Cd2MgSe2Te (Immm, orthorhombic) by r²SCAN → crystallographic density D_x 6.168 g/cm^3, mean nearest-neighbour (NN) spacing 2.828 Å, lattice parameter along the a axis 4.055 Å, length of lattice vector b 5.818 Å, c-axis lattice parameter 12.20 Å, average distance from the Cd site to its 6 nearest neighbors 2.906 Å
CrB-type GeY, +3.6% shear, axes [010] and [100] by GGA-PBEsol (remark: without LO-TO splitting) → ω_max(Γ) 213 cm^-1
Co3Cu (I4/mmm) by PBEsol+DMFT → calculated band gap 0.00 eV
CaZn2PCl3 (Pm) by DD-PBE0 → calculated band gap 3.59 eV
HgMg3Se2Te2 (Cmm2, orthorhombic) by MS0 → atomic volume 30.4 Å3/atom
PdPtS2 (Pmmm) by HSE → calculated minimum vertical band gap 1.163 eV
Mg3ScAg4 (P4/mmm) by r²SCAN → ΔH_f -0.22 eV per atom
Be4OSe3 (P-43m, cubic), [110] axis strained uniaxially by +2% by LDA → static dielectric constant ε_0 9.7
W2PtPd3 (Pmm2) by SCAN+rVV10 → ΔH_f -0.18 eV per atom
silver scandium telluride AgScTe2 (P-4m2, tetragonal) by GGA-PBEsol → atomic volume 32.7 Å3/atom
magnesium orthogermanate (Mg2GeO4) (Fd-3m, cubic), [001] axis strained uniaxially by +1.5% by HSE (remark: without LO-TO splitting) → ω_max(Γ) 778 cm^-1 [observed: unstrained Mg2GeO4 (Fd-3m): highest zone-centre phonon = 777 cm⁻¹ (powder, Raman)]
wurtzite cadmium monosulfide, [0001] axis strained uniaxially by +1% by r²SCAN → static dielectric constant ε_0 9.0 [observed: unstrained CdS (hexagonal, P63mc): static permittivity = 8.9 (single crystal)]